- Cs4PtO4 in I4/m, #87, nitrogen-for-oxygen substitution, 1 of 16 replaced: r²SCAN lattice constant a 8.598 Å, lattice constant c 5.978 Å, mean distance from the doped site to its nearest neighbour 1.773 Å, change in volume per atom 0.440 %
- Hg2GeTe4 in C2, #5: MS0 calculated band gap 0.2 eV; vs experiment: Hg2GeTe4 (I-4): band gap 0.4 eV (polycrystal, Goldsmid-Sharp estimate from the measured Seebeck maximum)
- Al5P4Sb in Cm, (010) surface, 4.0 Å film: r²SCAN electron affinity 3.6 eV
- ZrCoSi (100) in Pnma, #62, 12.8 Å thick film: r²SCAN+rVV10 work function 4.8 eV